{"compound": "fluorite CdF2", "method": "PBE0@PBE", "theoretical E_g^dir [eV]": 6.303, "measured": "smallest direct gap 8.7 eV"}
{"compound": "orthorhombic PbHfSr2O6", "space_group": "Pmm2", "method": "HSE06@PBE", "theoretical E_g^dir [eV]": 2.805}
{"compound": "YInTaNbO8", "space_group": "P2", "method": "HSEsol", "theoretical E_g^dir [eV]": 4.971}
{"compound": "monoclinic ZnCdMg6O8", "space_group": "C2/m", "method": "DFT-r2SCAN", "theoretical E_g^dir [eV]": 3.248}
{"compound": "rhombohedral TiGa2SrO6", "space_group": "R32", "system": "constrained to the SrAl2TiO6 lattice", "method": "DFT-HSE06", "theoretical E_g^dir [eV]": 3.305}
{"compound": "monoclinic Ti2ZrHfO8", "space_group": "C2/m", "system": "+1% (100) biaxial strain, out-of-plane dimension fixed", "method": "LAK", "theoretical E_g^dir [eV]": 2.603}
{"compound": "Sb2S3", "system": "two-dimensional crystal", "method": "DFT-HSE06", "theoretical E_g^dir [eV]": 1.327}
{"compound": "tetragonal SnTiCa2O6", "space_group": "P4/mmm", "method": "DFT-r2SCAN", "theoretical E_g^dir [eV]": 2.842}
{"compound": "orthorhombic ordered Hf0.25Zr0.75O2", "space_group": "Pmmm", "method": "DFT-r2SCAN", "theoretical E_g^dir [eV]": 4.112}
{"compound": "monoclinic ordered Cs0.8Rb0.2F", "space_group": "C2/m", "method": "DFT-PBEsol", "theoretical E_g^dir [eV]": 5.822}
{"compound": "orthorhombic SnHf2GeO8", "space_group": "Immm", "system": "uniaxially strained by -2.4% along [100]", "method": "DFT (LDA)", "theoretical E_g^dir [eV]": 1.825}
{"compound": "cubic PbTlI3", "space_group": "Pm-3m", "method": "DFT-PBE", "theoretical E_g^dir [eV]": 1.364, "measured": "PbTlI3 (Cmcm): band gap 2.3 eV"}
{"compound": "Pt2SnTeS2Se3", "system": "two-dimensional crystal", "method": "DFT-HSE06", "theoretical E_g^dir [eV]": 2.035}
{"compound": "orthorhombic SnZnCdO4", "space_group": "Imma", "method": "HSE06@PBE", "theoretical E_g^dir [eV]": 1.741}
{"compound": "cubic TiHfSnBaO6", "space_group": "F-43m", "method": "DFT-HSE06", "theoretical E_g^dir [eV]": 3.847}
{"compound": "tetragonal ordered Sc0.75In0.25N", "space_group": "P4/mmm", "system": "uniaxially strained by +2% along [100]", "method": "PBE0", "theoretical E_g^dir [eV]": 1.980}
{"compound": "trigonal TiO2", "space_group": "P3_121", "method": "DFT-HSE06", "theoretical E_g^dir [eV]": 4.969, "measured": "TiO2 (anatase, I41/amd): smallest direct gap 3.5 eV"}
{"compound": "ZrTi3O8", "space_group": "C222", "system": "-1.5% biaxial strain in the (010) plane", "method": "LDA+U", "theoretical E_g^dir [eV]": 2.735}
{"compound": "orthorhombic Ta2O5", "space_group": "Cmmm", "system": "+1.6% (001) biaxial strain", "method": "DFT-PBEsol", "theoretical E_g^dir [eV]": 2.731, "measured": "unstrained Ta2O5 (Amm2): band gap 4.0 eV (powder, diffuse reflectance)"}
{"compound": "La3AgSiS7", "space_group": "P63", "system": "-1.5% biaxial strain in the (0001) plane", "method": "PBE+D3(BJ)", "theoretical E_g^dir [eV]": 2.077}
{"compound": "rhombohedral InBN2", "space_group": "R3", "system": "5 GPa", "method": "DFT (LDA)", "remark": "doubtful: the gap is so narrow that the bands may be crossed or inverted", "theoretical E_g^dir [eV]": 0.198}
{"compound": "monoclinic InCu2ScO4", "space_group": "C2/m", "system": "+3.6% (100) biaxial strain", "method": "DFT-r2SCAN", "theoretical E_g^dir [eV]": 1.560}
{"compound": "rhombohedral In2O3", "space_group": "R3m", "method": "DFT-HSE06", "theoretical E_g^dir [eV]": 2.475, "measured": "In2O3 (Ia-3): band gap 2.7 eV"}
{"compound": "CaF2", "space_group": "Fm-3m", "system": "+4.5% shear strain between [001] and [110]", "method": "HSEsol", "theoretical E_g^dir [eV]": 9.622, "measured": "unstrained CaF2 (fluorite, Fm-3m): smallest direct gap 11.7 eV (single crystal, Γ15-Γ1 interband transition, above exciton peak, reflection spectra)"}